Simulation summary

Calculations on monoclinic Ag10 In1 Sn1 (C2/m, no. 12) with HSE06 hybrid DFT yield an atomic volume of 18.5 Å^3/atom. Calculations on cubic Co1 Mn2 Sn1 (F-43m, no. 216) (-1% (111) biaxial strain) with r2SCAN meta-GGA yield an atomic volume of 14.7 Å^3/atom. Experimentally, unstrained ZnS (4-layer polytype, P63mc) has a volume of 19.81 Å³/atom (diffraction). With PET-MAD-S 1.6+D3(BJ) (machine-learned potential), we obtain for 4H-ZnS (under uniaxial strain of -1% in the [0001] direction) an atomic volume of 19.2 Å^3/atom. With PET-MAD-S 1.6 (machine-learned potential), we obtain for hexagonal Al1 N1 Ti2 (P6_3/mmc, no. 194) an atomic volume of 13.2 Å^3/atom. Calculations on rhombohedral Al6 Ge5 (R-3c, no. 167) with MACE-MPA-0 (machine-learned potential) yield an atomic volume of 20.7 Å^3/atom. With GFN1-xTB (tight binding), we obtain for trigonal ordered In0.5Ga0.5As0.75Sb0.25 (P3m1, no. 156) (under an applied pressure of 2 GPa) an atomic volume of 25.7 Å^3/atom. With HSE06 hybrid DFT, we obtain for monoclinic Nb1 O6 Sn1 Ta1 (Cm, no. 8) (-1% (001) biaxial strain) an atomic volume of 15.0 Å^3/atom. Calculations on trigonal C1 N4 Zr2 (P-3m1, no. 164) with r2SCAN meta-GGA yield an atomic volume of 12.6 Å^3/atom. With r2SCAN meta-GGA, we obtain for tetragonal Cl4 Cs2 Rb1 Tl1 (I4/mmm, no. 139) (under uniaxial strain of -2% in the [001] direction) an atomic volume of 38.4 Å^3/atom. In experiments on Cu1 Ga1 Se2 (I-42d), the volume is 21.76 Å³/atom (293 K, diffraction). Calculations on tetragonal Cu1 Ga1 Se2 (P4_2/m, no. 84) with DFT (PBEsol) yield an atomic volume of 26.1 Å^3/atom. As measured, Hf1 O3 Pb1 (Pbam) has a volume of 13.97 Å³/atom (diffraction). Calculations on rhombohedral Hf1 O3 Pb1 (R3c, no. 161) with PET-OMAD-S (machine-learned potential) yield an atomic volume of 13.9 Å^3/atom. In the lab, unstrained BaSi2 (P-3m1) shows a volume of 25.20 Å³/atom (diffraction). With rMS-RPBEl, we obtain for trigonal BaSi2 (P-3m1) (-0.75% biaxial strain in the (0001) plane) an atomic volume of 25.5 Å^3/atom.